Computed values

Task: estimate the r2SCAN meta-GGA result for Ti3Mn2H2 [I4/mmm].
Answer: net magnetization 0.3 μB/atom

Q: What does HSE06 with spin-orbit coupling give for Y3ZrO6 [R-3]?
A: The minimum direct gap minus fundamental gap from HSE06 with spin-orbit coupling is 0.63 eV and the spin–orbit lowering of the HSE06 gap E_g is 0.00 eV.

Task: estimate the r2SCAN meta-GGA result for BaCrRuH7 [P42/mmc].
Answer: volume per atom 11 A^3/atom

Q: What does r²SCAN+rVV10 give for Bi4OTe3IF3 [Cm]?
A: The volume per atom is 26 A^3/atom.

Q: What does r²SCAN+rVV10 give for rock-salt PbPo?
A: The volume per atom is 36 A^3/atom.
Measurements on it find a volume of 35.77 Å³/atom (diffraction).

Task: estimate the r2SCAN meta-GGA result for MgTiNb2 [Fm-3m].
Answer: ρ 5.85 g cm⁻³, E_compound − E_competing phases 343 meV atom⁻¹, E_coh per atom 4.47 eV per atom and density of states at the Fermi energy 0.82 per eV per atom

Q: What does r2SCAN meta-GGA give for Ca2Gd2O5 [P63/mmc]?
A: The volume per atom is 17 A^3/atom.

Task: estimate the r2SCAN meta-GGA result for Ni5Mn4Al6Ge3O24 [Cm].
Answer: G-modulus 78 GPa and Young's modulus 206 GPa

Task: estimate the r2SCAN meta-GGA result for Nb2MnB2 [P4/mbm].
Answer: max. atomic moment 2.30 μ_B, magnetic polarization J 0.00 T, abs((N_↑ − N_↓)/(N_↑ + N_↓)) at E_F 0.00 % and energy gain of the FM state over the most stable alternative spin configuration -14 meV per magnetic atom

Q: What does r2SCAN meta-GGA give for ZnAl2Si2 [P2/c]?
A: The ρ is 3.34 g cm⁻³, the E_compound − E_competing phases is 45 meV atom⁻¹, the E_coh per atom is 3.55 eV per atom and the density of states at the Fermi energy is 0.21 per eV per atom.

Q: What does r2SCAN meta-GGA give for NaTi2Ge2NOF18 [P-1]?
A: The net magnetization is 0.0 μB/atom.

Q: What does r²SCAN+rVV10 give for the BiTaCl8 (111) surface [C2/c]?
A: The surface formation energy is 0.1 J/m2.

Q: What does r2SCAN meta-GGA give for LaNb3Ga2B4 [P2/c]?
A: The formation enthalpy is -0.8 eV per atom.

Q: What does r2SCAN meta-GGA give for ZnAlGeN3 [P21]?
A: The volume per atom is 11 A^3/atom.

Task: estimate the r2SCAN meta-GGA result for Co12Ni10PtB6 [Fm-3m].
Answer: max. atomic moment 1.70 μ_B, magnetic polarization J 0.92 T, abs((N_↑ − N_↓)/(N_↑ + N_↓)) at E_F 66 % and energy gain of the FM state over the most stable alternative spin configuration 74 meV per magnetic atom

Q: What does r²SCAN+U give for MnZrO3 [R-3]?
A: The net magnetization is 0.0 μB/atom.